DFT results

At the GW (G₀W₀@r2SCAN) level, InNH5OF4 (P-1) shows a calculated maximum bandgap in the neighbourhood of the Fermi energy of 8.646 eV and a calculated highest occupied to lowest unoccupied eigenvalue gap of 8.646 eV.
As measured, undoped MgWO4 (P2/c) has a band gap of 4.95 eV (77 K, excitation threshold of thermally stimulated luminescence). According to PBEsol, W-site Er (Er$_\text{W}$) in wolframite-type magnesium tungsten oxide (P2/c) (1 in 4) has a calculated maximum bandgap in the neighbourhood of the Fermi energy of 2.678 eV and a calculated highest occupied to lowest unoccupied eigenvalue gap of 0.000 eV.
According to evGW0@r2SCAN, Sn$_2$Mg$_2$PAs$_3$ (C2) has a calculated maximum bandgap in the neighbourhood of the Fermi energy of 1.447 eV and a calculated highest occupied to lowest unoccupied eigenvalue gap of 1.447 eV.
In experiments on Zn3V2O8 (Cmce), the band gap is 2.96 eV (powder, UV-vis absorption edge with integrating sphere). At the PBEsol level, Zn3V2O8 (Cmce) shows a calculated maximum bandgap in the neighbourhood of the Fermi energy of 2.690 eV and a calculated highest occupied to lowest unoccupied eigenvalue gap of 2.690 eV.
According to evGW0@r2SCAN, TiCr$_2$NiO$_6$ (R3) has a calculated maximum bandgap in the neighbourhood of the Fermi energy of 3.449 eV and a calculated highest occupied to lowest unoccupied eigenvalue gap of 3.449 eV.
In the lab, undoped ZnS0.5Te0.5 (alloy) shows a band gap of 2.36 eV. According to r2SCAN, a neutral vacancy on the Zn sublattice (V$_\text{Zn}$) (site 5 of 6) in Zn$_2$STe (Cm) (36-atom cell) (remark: doubtful: the moment doesn't fit the electron count, so bands are partly filled on this k-mesh) has a calculated maximum bandgap in the neighbourhood of the Fermi energy of 0.974 eV and a calculated highest occupied to lowest unoccupied eigenvalue gap of 0.000 eV.
According to BLYP, MgCd3S3Se (P3m1) has a calculated maximum bandgap in the neighbourhood of the Fermi energy of 1.224 eV and a calculated highest occupied to lowest unoccupied eigenvalue gap of 1.224 eV.
At the HSE06 level, AlIn$_4$P$_4$Sb (I$\bar{4}$m2) shows a calculated maximum bandgap in the neighbourhood of the Fermi energy of 0.966 eV and a calculated highest occupied to lowest unoccupied eigenvalue gap of 0.966 eV.
When CaO (Fm-3m) is measured, the band gap is 7.0 eV. At the HISS level, rock-salt CaO (Fm-3m) shows a calculated maximum bandgap in the neighbourhood of the Fermi energy of 6.193 eV and a calculated highest occupied to lowest unoccupied eigenvalue gap of 6.193 eV.
According to HSE06, Mn$_2$SrSb$_2$ (P$\bar{3}$m1) has a calculated maximum bandgap in the neighbourhood of the Fermi energy of 0.900 eV, a calculated highest occupied to lowest unoccupied eigenvalue gap of 0.900 eV and a maximum site-projected spin moment of 4.407 Bohr magnetons.
At the PBEsol level, a neutral S vacancy (site 3 of 4) in HgZn2S3 (Pmm2) (48-atom cell) shows a calculated maximum bandgap in the neighbourhood of the Fermi energy of 1.443 eV and a calculated highest occupied to lowest unoccupied eigenvalue gap of 1.443 eV.
At the r2SCAN+rVV10 level, a neutral Ir interstitial in Mg2IrInO6 (R3) (40-atom cell) (remark: not the ground state) shows a calculated maximum bandgap in the neighbourhood of the Fermi energy of 1.222 eV and a calculated highest occupied to lowest unoccupied eigenvalue gap of 0.054 eV.